alpha-quartz-type carbon dioxide (under 9 GPa) was studied in optB88-vdW, where its enthalpy with the P6222 phase taken as zero equals -252.4 meV atom⁻¹.
Ga4P2AsSb (space group Pmm2, orthorhombic) was studied in DFT (PBE), where its calculated lowest direct band-gap energy E_dir equals 0.283 eV.
Within r2SCAN meta-GGA, LaHf2TaO8 (space group I-4, tetragonal) is found to have a calculated lowest direct band-gap energy E_dir of 4.463 eV.
Within DFT (PBE), PbAs2S4 (space group Pnma) (at 2 GPa) is found to have a harmonic average of the effective mass of holes over crystal directions of 0.723 m_e.
Mo2N (space group I41/amd) was studied in DFT (PBEsol), where its DOS near EF (about ±0.2 eV) equals 0.675 states/eV per atom.
Y2GaSn2As (space group Amm2) (-2.4% uniaxial strain along [100], other dimensions held) was studied in DFT (PBE), where its average distance from each atom to its closest neighbor equals 2.953 Å, its min. Y–1NN distance equals 2.920 Å and its longest Y bond length in the first coordination shell equals 3.421 Å.
Mn2PtNi5 (space group Cmmm, orthorhombic) (uniaxially strained by -1% along [100]) was studied in PET-OMat-S (machine-learned potential), where its strain energy equals 0.542 meV atom⁻¹ and its uniaxial stress (tension positive) equals -1.435 GPa.
Within DFT (PBE), MgZn4O5 (space group R3m) (at 5 GPa) is found to have a calculated band gap Eg of 0.92 eV. As measured, Zn0.8Mg0.2O (alloy, wurtzite, P63mc) has an optical gap of 3.75 eV (film, 300 K, nominal composition, Mg fraction 0.1725 by EDX, Tauc plot of absorption).
cuprous aluminate (space group P3m1, trigonal) was studied in MS2, where its average electron speed at the Fermi level equals 1.136 10⁵ m/s.
Al2PAs (space group Cm) was studied in PBE+SOC, where its harmonic average of the effective mass of holes over crystal directions equals 0.324 m_e.
Within PET-OMat-S (machine-learned potential), SnGe (space group Cm, monoclinic) ((001) biaxial strain, ε = +1%) is found to have a strain energy of 0.903 meV atom⁻¹ and a ⟨σ∥⟩ (tension positive) of 0.589 GPa.
Within MACE-MPA-0 (machine-learned potential), MoCo2Al (space group Fm-3m) is found to have a volume per atom of 12.5 Å^3/atom.
olivine-type Mg2SnS4 (uniaxially strained by -1.2% along [010]) was studied in HSE06@PBE, where its calculated lowest direct band-gap energy E_dir equals 3.084 eV. As measured, unstrained Mg2SnS4 (orthorhombic, Pnma) has a band gap of 2.05 eV (approximate).
Within MACE-MPA-0 (machine-learned potential), CaCdSn6S8 (space group P-42m, tetragonal) is found to have a minimum optical phonon frequency ω_min at the Γ point (imaginary modes negative) of -62.74 1/cm.
Within SevenNet-0 (machine-learned potential), Ti2N2O (space group Cmc2_1, orthorhombic) (uniaxially strained by -1% along [001]) is found to have a strain energy of 0.292 meV atom⁻¹ and a uniaxial stress (tension positive) of -0.565 GPa.
Within HSE06@PBE, cubic BZO (space group Pm-3m, cubic) is found to have a calculated lowest direct band-gap energy E_dir of 5.316 eV. In the lab, it shows a smallest direct gap of 4.89 eV (cubic perovskite, UV-visible transmittance).
Within DFT (PBEsol), Ti5CN4 (space group C2/m, monoclinic) ((001) biaxial strain, ε = -1%) is found to have a DOS near EF (about ±0.2 eV) of 0.344 states/eV per atom, a strain energy of 4.010 meV atom⁻¹ and a ⟨σ∥⟩ (tension positive) of -6.837 GPa.
LaBiAl2O6 (space group I-42m, tetragonal) (uniaxially strained by -1% along [001]) was studied in r2SCAN meta-GGA, where its electron band mass equals 0.31 m_e.
Within DFT (PBEsol), hexagonal Laves phase NbFe2 ((0001)-plane biaxial strain: -4.5%, cell clamped out of plane) is found to have a net spin moment of 0.14 μB/atom.
Within DFT (PBE), NdMn9Si2 (space group I41/amd) is found to have a volume per atom of 12.9 Å^3/atom.
titania (space group P3_221, trigonal) (uniaxially strained by +0.8% along [1-100]) was studied in r2SCAN meta-GGA, where its electron band mass equals 1.21 m_e. Experiment gives unstrained TiO2 (anatase, I41/amd) an electron mass of 1 m_e (approximate).
V3Mn3Sn2 (space group Pm) (+1% uniaxial strain along [010]) was studied in DFT (PBEsol) (remark: doubtful), where its longest V bond length in the first coordination shell equals 3.067 Å and its average transverse strain equals -0.281 %.
SiWO5 (space group Pm, monoclinic) was studied in DFT (PBE) (remark: doubtful), where its harmonic average of the effective mass of holes over crystal directions equals 3.541 m_e.
GeBi2Ga2Se7 (space group P-3m1) was studied in SCAN, where its DOS near EF (about ±0.4 eV) equals 0.143 states/eV per atom.